DFT results

[HSE06 hybrid DFT] NaMg5 (No. 191): mean atomic volume = 27 Å3/atom
[MACE-MPA-0 (machine-learned potential)] ordered Sn0.5625Si0.4375 (No. 156), -0.75% equibiaxial strain in (0001): mean atomic volume = 28 Å3/atom
[DFT (PBEsol)] Fe3Ir2PdNi6 (No. 25), +2.4% equibiaxial strain in (001): mean atomic volume = 12 Å3/atom
[rVV10] TaS2 (Fmm2), started as Fmm2: mean atomic volume = 20 Å3/atom [observed: TaS2 (P63/mmc): volume 19.18 Å³/atom (diffraction)]
[MS1] TiNi2Ga (No. 123), -0.8% equibiaxial strain in (001): mean atomic volume = 13 Å3/atom [observed: unstrained TiNi2Ga (Fm-3m): volume 12.71 Å³/atom (diffraction)]
[r2SCAN meta-GGA] RbYIn2I6 (No. 146): mean atomic volume = 48 Å3/atom
[HSE06+D3] CBr2Se4 (No. 33): mean atomic volume = 29 Å3/atom [observed: volume 26.82 Å³/atom (diffraction)]
[r2SCAN meta-GGA] α-uranium trioxide (No. 164): mean atomic volume = 13 Å3/atom [observed: UO3 (Pm-3m): volume 17.82 Å³/atom (diffraction)]
[HSE06 hybrid DFT] Ti4AlGeC2 (P-6m2): mean atomic volume = 13 Å3/atom
[r2SCAN meta-GGA] Li2CdGeS4 (No. 121): mean atomic volume = 21 Å3/atom [observed: Li2CdGeS4 (Pmn21): volume 21.10 Å³/atom (296 K, diffraction)]
[DFT (PBEsol)] MoSi4C5 (R3m), +1% biaxial strain in the (0001) plane: mean atomic volume = 11 Å3/atom
[PET-OMat-S (machine-learned potential)] In2Sb2B3N7 (No. 44): mean atomic volume = 12 Å3/atom
[r2SCAN meta-GGA] Nb3VO8 (Pmmm), -0.8% uniaxial strain along [100]: mean atomic volume = 11 Å3/atom
[HISS] Sn2O (No. 136): mean atomic volume = 21 Å3/atom
[DFT (PBEsol)] Pt2Ni3TiAl6 (No. 38), +1.5% [100] uniaxial strain: mean atomic volume = 13 Å3/atom
[MACE-MPA-0 (machine-learned potential)] AgCu2GaTe4 (No. 121), -1% equibiaxial strain in (001): mean atomic volume = 28 Å3/atom